Simulation summary

As measured, Ag7AsS6 (P213) has a = 10.475 Å (diffraction).
Q: What does r²SCAN0 give for argyrodite-type Ag7AsS6?
A: The lattice constant a is 10.531 Å.